Compound, Symmetry, Case, observed, Functional, Remark, Volume per atom [A^3/atom]
HfZrIr2Co2Cd2, "P-4m2, #115", -, -, HSE06 hybrid DFT, -, 15.9
Na4Co7O16, P21, -, -, DFT (PBEsol), -, 10.7
WPt4Ni3, I4/mmm, -, -, DFT (PBEsol), -, 13.4
Y6WO12, "R-3, #148", -, volume = 13.45 Å³/atom (diffraction), DFT (PBEsol), -, 13.3
Pb2ZrO2Se2, "I4/mmm, #139", under uniaxial strain of +3% in the [110] direction, -, DFT (PBEsol), -, 20.3
C14H12N2S4, "P-1, #2", P = 2 GPa, -, r²SCAN+D3(BJ), -, 9.9
chalcopyrite CdGeAs2, "I-42d, #122", -, -, vdW-DF-C09, -, 25.7
AuBSe2, "I-42d, #122", -, -, DFT (PBEsol), -, 18.6
RbNa2ReO4, I-4, -, -, PET-OMat-S (machine-learned potential), -, 17.4
Cu5In2Sn, "I4/mmm, #139", -, -, r2SCAN meta-GGA, -, 15.6
CBr2Se4, "Pna21, #33", under uniaxial strain of +0.75% in the [010] direction, unstrained CBr2Se4 (Pna21): volume = 26.82 Å³/atom (diffraction), r²SCAN+D3(BJ), doubtful: it relaxed to a cell whose proportions differ from the given one's by over 8%, 27.1
C2Si3, "Imma, #74", -, -, DFT (PBEsol), -, 12.1